Simulation summary

Q: What does revTPSS give for L12 Pd3Ti (+2% (001) biaxial strain, out-of-plane dimension fixed)?
A: The N(E) within ~0.2 eV of E_F is 0.591 states/eV per atom, the average v_F is 2.024 10⁵ m/s, the strain-induced change in total energy is 14.27 meV atom⁻¹ and the mean biaxial stress (tension positive) is 8.354 GPa.

Q: What does rVV10 give for Pb2CdO2I2 (C2/m)?
A: The average volume per atom is 26.3 A^3/atom.

Task: estimate the PBEsol+DMFT result for titanium silicide (TiSi) (P6_3/mmc).
Answer: calculated bandgap 0.00 eV
When TiSi (Pnma) is measured, the band gap is 0 eV (metallic, no gap).

Task: estimate the AM05 result for the Ni-Au-Ag compound Ni3Au3Ag2 (Fmm2) (remark: doubtful: it includes the strain energy of another functional's geometry).
Answer: excess enthalpy over a mechanical mixture of Pmm2 Au3Ag and Pmm2 Ni3Ag 52.35 meV atom⁻¹

Task: estimate the r²SCAN result for L12 AgPt3 (Pm-3m) (ε_[001] = +1.6%, uniaxial).
Answer: density 18.36 g/cc, average distance from each atom to its closest neighbor 2.788 Å, min. Ag–1NN distance 2.788 Å, maximum first-shell bond length around silver 2.820 Å and mean strain normal to the load axis -0.645 %

Task: estimate the SevenNet-0 (machine-learned potential) result for the Ru-Ni-Ir compound RuNiIr (I4mm).
Answer: lowest optical phonon frequency at Γ (imaginary shown as negative) 96.49 1/cm

Task: estimate the Stillinger-Weber (force field) result for zinc-blende ZnS (F-43m) (ε_[001] = +1%, uniaxial).
Answer: average volume per atom 19.8 A^3/atom
Experimentally, unstrained ZnS (F-43m) has a volume of 19.78 Å³/atom (diffraction).

Task: estimate the GW (G0W0@r²SCAN) result for RbCs3Sb2F10 (Amm2).
Answer: calculated bandgap 7.75 eV

Task: estimate the LDA result for the Ba-Ca-Mg compound BaCaMg (I4mm) (in the unit cell of BaCaZn).
Answer: calculated bandgap 0.00 eV

Task: estimate the HSE06 result for the Rh-Fe-Ga compound Rh2FeGa (P4/mmm).
Answer: calculated bandgap 0.00 eV

Q: What does r²SCAN give for strontium palladium copper germanide (SrPdCuGe2) (I-4m2) (at 12 GPa)?
A: The N(E) within ~0.2 eV of E_F is 0.422 states/eV per atom.

Q: What does r²SCAN+D3(BJ)-ATM give for Hf2CdZnMg2O8 (Imm2)?
A: The calculated minimum direct band gap is 3.647 eV.

Task: estimate the GGA-PBEsol result for barium lanthanum bismuth oxide (Ba2LaBiO6) (C2/m) (-4.5% [010] uniaxial strain, lateral dimensions fixed).
Answer: strain-induced change in total energy 20.17 meV atom⁻¹ and σ (uniaxial, tension positive) -8.903 GPa

Q: What does HSE06 give for barium gallium niobium oxide (Ba2GaNbO6) (Fm-3m) (remark: doubtful)?
A: The m_h* (harmonic average over directions) is 1.268 m_e.

Task: estimate the r²SCAN result for strontium tin oxide (SrSnO3) (Cmcm).
Answer: ΔE_f -2.42 eV/atom

Task: estimate the PET-MAD-S 1.6 (machine-learned potential) result for In2GaAlSb3As (P1) (+1% biaxial strain in the (001) plane) (remark: without LO-TO splitting).
Answer: top zone-centre optical mode 320 1/cm

Q: What does GGA-PBEsol give for GaAl3N3P (Amm2) (-1.5% uniaxial strain along [010], other dimensions held)?
A: The strain-induced change in total energy is 2.701 meV atom⁻¹ and the σ (uniaxial, tension positive) is -4.493 GPa.

Q: What does MACE-MPA-0 (machine-learned potential) give for the Ti-Ta-Mo compound Ti2TaMo3 (P3m1)?
A: The average volume per atom is 16.3 A^3/atom.

Q: What does GGA-PBEsol give for indium gallium aluminum antimonide (InGa3Al2Sb6) (Cm) (remark: without LO-TO splitting)?
A: The top zone-centre optical mode is 313 1/cm.

Q: What does AFQMC give for GaAsO3 (R3m)?
A: The atomization energy per atom is 4.454 eV/atom.

Task: estimate the PET-OMAD-S (machine-learned potential) result for Pb4SnSTe4 (R-3m) (+1% biaxial strain in the (10-10) plane) (remark: without LO-TO splitting).
Answer: top zone-centre optical mode 181 1/cm

Task: estimate the r²SCAN result for the V-Rh-Sn compound VRhSn (F-43m).
Answer: density 8.295 g/cc, average distance from each atom to its closest neighbor 2.607 Å, cell length a 6.021 Å and average of the 4 shortest interatomic distances from the V site 2.607 Å

Task: estimate the rVV10 result for ZrOHI (R-3m) (in the unit cell of ThOHI).
Answer: lowest optical phonon frequency at Γ (imaginary shown as negative) -145.2 1/cm

Q: What does vdW-DF-cx give for Al2InBN4 (P-42m) (ε_[001] = +1.2%, uniaxial)?
A: The calculated minimum direct band gap is 2.247 eV.